Simulation summary

r2SCAN meta-GGA predicts that LaNbO4 [I41/a] (-0.8% biaxial strain in the (001) plane) has a calculated energy gap of 4.69 eV. When LaNbO4 (C2/c) is measured, the optical gap is 4.35 eV (from a fit that allows for excitons, at an unstated temperature, by diffuse reflectance, on a powder).
r2SCAN meta-GGA predicts that ZrMoC$_2$ [P6$_3$/mmc, no. 194] has an atomic volume of 11.4 Å^3/atom.
DFT-LDA predicts that PoCl [C2/m] (+1.5% biaxial strain in the (001) plane) (remark: doubtful: it relaxed to a cell whose proportions differ from the given one's by over 8%) has a strain energy E$_s$ of 2.819 meV/atom and an average in-plane stress (σ$_{xx}$ + σ$_{yy}$)/2 (tensile > 0) of 0.992 GPa.
GGA-PBEsol gives Pb2HfTiO6 [R3] a static dielectric constant κ of 20.6.
PET-MAD-S 1.6 (machine-learned potential) gives Cs$_2$SICl$_3$Br$_2$ [Fmm2, no. 42] a transverse acoustic velocity v$_T$ in polycrystalline form of 1.377 km/s and a Debye temperature Θ$_D$ from the average sound velocity of 139.7 K.
GGA-PBEsol predicts that Na2MgZrS4 [P2/m] (remark: without LO-TO splitting) has an ω$_{max}$(Γ) of 328 1/cm.
optB86b-vdW predicts that Mg$_2$YN [R-3m, no. 166] has an atomic volume of 18.8 Å^3/atom.
r2SCAN meta-GGA predicts that Ag$_6$Zn [C2/m, no. 12] (remark: without LO-TO splitting) has an ω$_{max}$(Γ) of 159 1/cm.
GGA-PBEsol predicts that Mg$_3$TaNb$_2$Pt$_6$ [Cmmm, no. 65] has an incompressibility of 178 GPa.
rev-vdW-DF2 predicts that Ge$_4$SnTe$_5$ [R-3m, no. 166] (remark: doubtful) has a m$_e$* of 0.06 m0.
v2-sregTM gives Rb$_2$WOCl$_5$ [I4mm, no. 107] a calculated energy gap of 0.00 eV.
GGA-PBEsol predicts that Sc$_2$InGaN$_4$ [P3m1, no. 156] (+1.6% strain along the [0001] axis, no transverse cell relaxation) has a strain energy E$_s$ of 1.579 meV/atom and a uniaxial stress (tension positive) of 2.729 GPa.
GGA-PBEsol gives Ag$_2$CuPbTe$_4$ [I-42m, no. 121] an atomic volume of 30.7 Å^3/atom.
r2SCAN meta-GGA gives LaSc$_2$Ni [P4/mmm, no. 123] a basal-plane ρλ of 8.168 10⁻¹⁶ Ω m² and a c-axis resistivity–mean free path product of 19.29 10⁻¹⁶ Ω m².
vdW-DF-C09 gives Co2N [Pnnm] a lowest q = 0 optical phonon frequency ν$_{opt}$ (minus sign if imaginary) of 118.8 1/cm.
vdW-DF-cx gives SrSe [R3m] (on the lattice of SrS) a calculated direct gap E$_g$,dir of 2.589 eV. When unstrained SrSe (NaCl structure, Fm-3m) is measured, the smallest direct gap is 4.47 eV (2 K, at X).
DFT-LDA gives Mg3InN3 [P4/mmm] an atomic volume of 12.3 Å^3/atom.
rSCAN gives AuInAg2 [P4/mmm] a density of states within about 0.2 eV of the Fermi energy of 0.257 states/eV per atom.
r2SCAN meta-GGA gives Ca₆SeSTe₄ [No. 12] (in the Sr₆SeSTe₄ lattice) a static dielectric constant κ of 21.6.
GGA-PBEsol gives InBNP [Pmc21] (remark: without LO-TO splitting) an ω$_{max}$(Γ) of 893 1/cm.
HSE06 hybrid DFT gives KO$_2$Cl [C2/c, no. 15] (remark: doubtful) a hole effective mass (harmonic mean over directions) of 4.419 m0.
r²SCAN+D3(BJ) predicts that SnNI [P4/nmm, no. 129] has a heat of formation of 0.14 eV atom⁻¹.
rVV10 gives YTeI [Pmmn, no. 59] (remark: doubtful) a m$_e$* of 0.71 m0.
HSE06 hybrid DFT predicts that ScHfAu$_4$ [P4/mmm, no. 123] has a density of states within about 0.2 eV of the Fermi energy of 0.184 states/eV per atom.